DFT results

When Zr3CN [R-3] is calculated with HISS, the volume is 14.7 Å³/atom.
We ran TPSS on MgNi2In [P6_3/mmc] and found that its volume is 15.1 Å³/atom.
When HfTiNbN3 [I4mm] (P = 3 GPa) is calculated with OFR2, the volume is 10.5 Å³/atom.
When Zr2SiN [R-3m] is calculated with r2SCAN meta-GGA, the volume is 15.7 Å³/atom.
When Zr4PdAu [Cmmm] is calculated with r2SCAN meta-GGA, the volume is 20.6 Å³/atom.
When unstrained CaSi (Cmcm) is measured, the volume is 24.22 Å³/atom (diffraction). When CrB-type calcium monosilicide (uniaxially strained by -1% along [100]) is calculated with HSE06 hybrid DFT, the volume is 23.6 Å³/atom.
Experiment gives AgAlS2 (P3m1) at ambient pressure a volume of 18.14 Å³/atom (diffraction). We ran r2SCAN meta-GGA on AgAlS2 (silver aluminum sulfide) [Pna2_1] (P = 2 GPa) and found that its volume is 20.7 Å³/atom.
When ordered Sn2.5Ge0.5Si2C [Cm] (-2% (001) biaxial strain) is calculated with HSEsol, the volume is 20.5 Å³/atom.
We ran DFT (PBEsol) on half-Heusler TaFeSb [F-43m] and found that its volume is 17.0 Å³/atom.
We ran HSE06 hybrid DFT on Co2PtPd [P4/mmm] (remark: doubtful: the cell isn't fully relaxed) and found that its volume is 14.2 Å³/atom.
We ran DFT (PBEsol) on Sn3Ge5 [Cm] (+3% biaxial strain in the (001) plane) and found that its volume is 28.1 Å³/atom.
We ran AM05 on VTi2W3 [P4/mmm] and found that its volume is 15.0 Å³/atom.